DFT results

1. rhombohedral CoPtBr6 [R-3, no. 148]: r²SCAN (remark: doubtful) me* 0.77 m₀
2. Al3GaTe2SeS [Cm]: OFR2 me* 0.36 m₀
3. Ta3Mo5 [Cmmm]: r²SCAN unit cell dimension a 6.403 Å, lattice parameter b 9.057 Å, lattice parameter c 4.521 Å, density 12.95 g/cm3, mean distance to the closest neighbouring atom 2.766 Å
4. monoclinic Cu2Al2SeS3 [C2, no. 5], +2% uniaxial strain along [010]: SOGGA cell volume per atom 18.7 A^3/atom
5. Cd2GeSiBi4 [I-4]: PBEsol enthalpy of formation 0.22 eV per atom
6. monoclinic SrMg3SnN4 [Cm, no. 8], +0.75% biaxial strain in the (001) plane: r²SCAN computed minimum direct band gap 1.430 eV
7. tetragonal Rb2BeO2 [I4/mmm, no. 139]: PBEsol me* 0.43 m₀
8. orthorhombic In4AlPAs4 [Imm2, no. 44], at 4.5 GPa: evGW@r2SCAN computed minimum direct band gap 1.405 eV
9. trigonal Ga2AlPSb2 [P3m1, no. 156], +2% biaxial strain in the (10-10) plane, other dimensions held: r²SCAN mean distance to the closest neighbouring atom 2.534 Å, d_min(Ga–first shell) 2.391 Å, distance from gallium to the furthest atom in its first coordination sphere 2.704 Å
10. rhombohedral FeSnF6 [R-3, no. 148]: PBEsol average DOS within approximately ±0.2 eV of the Fermi level 0.607 states/eV per atom, spin polarisation of the electronic states near the Fermi level -94.92 %, largest local spin magnetic moment μ_spin 3.597 μB
11. Ba4Ca3ScSb4 [I-42m]: HSE06 computed energy band gap 0.00 eV
12. monoclinic Ge2TeSe4S2 [C2, no. 5]: rVV10 enthalpy of formation -0.08 eV per atom
13. orthorhombic InGaS2Se [Cmc21, no. 36], -1.5% uniaxial strain along [010]: evGW@r2SCAN computed energy band gap 2.75 eV
14. tetragonal RbCl2F [P4/mmm, no. 123]: HSE06 (remark: without LO-TO splitting) maximum zone-center phonon frequency (no LO-TO splitting) 497 1/cm
15. cubic In4Sb3Bi [P-43m, no. 215], +3% biaxial strain in the (001) plane: BEEF-vdW cell volume per atom 39.5 A^3/atom
16. Ba2YZrO6 [C2/m]: MS-B86bl average DOS within approximately ±0.2 eV of the Fermi level 1.022 states/eV per atom
17. rocksalt AlN: r²SCAN cell volume per atom 8.2 A^3/atom; vs measured: AlN (P63mc): volume = 10.43 Å³/atom (diffraction)
18. trigonal GeSe2 [P3121, no. 152]: B1WC cell volume per atom 25.9 A^3/atom
19. monoclinic Ta4CO [C2/m, no. 12], on the lattice of Ta4CN: r²SCAN average DOS within approximately ±0.2 eV of the Fermi level 0.444 states/eV per atom
20. orthorhombic Ta2WNb3 [Amm2, no. 38]: PBEsol polycrystalline longitudinal sound velocity 4.605 km s⁻¹, transverse sound velocity vt of the polycrystalline aggregate 2.009 km s⁻¹, elastic-constant Debye temperature TD 261.6 K
21. rhombohedral Eu3MgSe2Te2 [R3m, no. 160]: r²SCAN enthalpy of formation -1.88 eV per atom
22. tetragonal SrCuO2, +0.75% uniaxial strain along [100]: PBEsol+DMFT largest persistent d-electron local moment in the paramagnet 0.149 μB, max. d-shell μ_inst 0.746 μB, quasi-particle mass in units of the bare band mass 1.553
23. Mn2PdGe [P4/mmm]: HSE03 (remark: without LO-TO splitting) maximum zone-center phonon frequency (no LO-TO splitting) 228 1/cm
24. CdHg3S3Se [R3m]: PBEsol bulk modulus 58 GPa
25. monoclinic In4Pb [C2/m, no. 12]: LDA cell volume per atom 25.7 A^3/atom
26. monoclinic AgGaSO5 [C2/c, no. 15]: HSE06 computed energy band gap 3.91 eV
27. Be3ZnSe4 [P-43m], +1% biaxial strain in the (110) plane: LDA+SOC computed energy band gap 2.41 eV
28. RbTl2TaO4 [Cm]: SevenNet-l3i5 (machine-learned potential) enthalpy of formation -1.85 eV per atom
29. Nb2Se3 [P21/m], on the lattice of Sb2Se3: LDA computed energy band gap 0.00 eV
30. CaWO4 [P2/c]: r²SCAN (remark: doubtful: two programs disagree under PBEsol) average lattice thermal conductivity at room temperature 3.344 W/(m K), lattice thermal conductivity (κxx + κyy + κzz)/3 at room temperature with one isotope per element 3.352 W/(m K); vs measured: CaWO4 (I41/a): thermal conductivity = 4.6 W/(m K) (single crystal)
31. CrAg3Se4 [P-43m]: r²SCAN enthalpy of formation -0.21 eV per atom
32. YCuOTe [P4/nmm]: r²SCAN elastic modulus C33 110.7 GPa, elastic modulus C44 25.22 GPa, Poisson's ratio (Hill) 0.307, polycrystalline longitudinal sound velocity 4.455 km s⁻¹, transverse sound velocity vt of the polycrystalline aggregate 2.350 km s⁻¹, elastic-constant Debye temperature TD 295.1 K